First-principles data

compound  space group  measured  method  calculated band-gap energy [eV]
CsSb4F13  I-4  -  HSE06 hybrid DFT  6.0
YbYIr4  F-43m  -  r2SCAN meta-GGA  0.0
ZrTeS2  P21/m  -  HSE06 hybrid DFT  0.6
Sr3SnS4  Cmc21  -  HSE06 hybrid DFT  1.6
MoO3  P31c  MoO3 (α, orthorhombic): band gap 3.0 eV (bulk, approximate value)  HSE06 hybrid DFT  3.7
ZrReTc  Imma  -  r2SCAN meta-GGA  0.0
TaAlB4  P6/mmm  -  r2SCAN meta-GGA  0.0
CsSnCl3  R3m  CsSnCl3 (Pm-3m): optical gap 2.83 eV (at room temperature, by diffuse reflectance, on a powder)  HSE06 hybrid DFT  1.7
KLuSe2  R-3m  -  HSE06 hybrid DFT  2.9
SnWO4  P213  optical gap 2.91 eV (β, powder, microcubes)  HSE06 hybrid DFT  4.6
Bi(CO3)F  P-6m2  -  r2SCAN meta-GGA  3.8
Cs2PaCl6  Fm-3m  -  HSE06 hybrid DFT  3.4
BiZnTe  R-3m  -  r2SCAN+D4  0.0
LiNbPtZn  F-43m  -  DFT (PBE)  0.4
Cu2SiS3  Cmc21  Cu2SiS3 (phase not stated): band gap 2.56 eV  HSE06 hybrid DFT  2.5
Na2Ba3Te2F4  I4/mmm  -  HSE06 hybrid DFT  3.6
orthorhombic La2Ti2O7  Cmc21  La2Ti2O7 (monoclinic perovskite, P21): band gap 3.8 eV  HSE06 hybrid DFT  4.5
YbBe2Si2  C2/m  -  r2SCAN meta-GGA  0.0
defect chalcopyrite CdGa2Te4  -  -  DD-r2SCANH with spin-orbit coupling  1.9
rock-salt BaO  Fm-3m  band gap 3.98 eV (NaCl structure, 2 K, direct, at X)  HSE06 hybrid DFT  3.3
RbBrF  I4/mmm  -  GW (G0W0 from r2SCAN)  5.4
Li4AlH3O2  R-3m  -  HSE06 hybrid DFT  4.7
LiInI2  P63/mmc  -  HSE06 hybrid DFT  1.8
Cs2ScGaBr6  Fm-3m  -  HSE06 hybrid DFT  3.3